| Compound | Space group | Case | Functional | Result | experiment |
|---|---|---|---|---|---|
| chalcopyrite CuInTe2 | - | -1% uniaxial strain along [100] | SCAN+rVV10 | cell volume per atom 29.4 Å³ per atom | unstrained CuInTe2 (I-42d): volume 29.33 Å³/atom (diffraction) |
| BeAg2GeS4 | I-42m, No. 121 | - | HSE06 | crystal density 4.451 g/cm3; average nearest-neighbor distance 2.258 Å; a 5.074 Å; unit-cell edge length c 12.33 Å; average distance from the Ge site to its 4 nearest neighbors 2.241 Å | - |
| Sr2Ir2AlSi | P4mm, No. 99 | - | SCAN | electronic DOS in a window of about ±0.2 eV centered on the Fermi energy 0.473 states/eV per atom | - |
| Sr4SbCl5 | Immm, No. 71 | - | GW (G0W0@r2SCAN) | calculated E_gap 2.88 eV | - |
| CaYIr4 | F-43m, No. 216 | +3% biaxial strain in the (001) plane | HSE06 | electronic DOS in a window of about ±0.2 eV centered on the Fermi energy 0.683 states/eV per atom; E_strained − E_unstrained 25.41 meV atom⁻¹; mean in-plane stress σ∥ (positive = tensile) 7.412 GPa | - |
| BaSrZnSi | R3m, No. 160 | - | PBEsol | ΔHf -0.35 eV atom⁻¹ | - |
| HgZn5S5Se | P3m1, No. 156 | - | PET-MAD-S 1.6 (machine-learned potential) | wavenumber of the lowest-lying optical phonon at the Brillouin zone centre (negative if imaginary) 25.65 cm^-1; lattice thermal conductivity at 300 K, averaged over x, y and z 3.246 W m⁻¹ K⁻¹; κph(300 K) perpendicular to the c axis 4.173 W m⁻¹ K⁻¹; lattice thermal conductivity κL along c at 300 K 1.393 W m⁻¹ K⁻¹; average lattice thermal conductivity of the isotopically pure crystal at 300 K 3.354 W m⁻¹ K⁻¹ | - |
| In2Ga2PSbAs2 | Pm, No. 6 | - | PET-OMat-S (machine-learned potential) | cell volume per atom 27.4 Å³ per atom | - |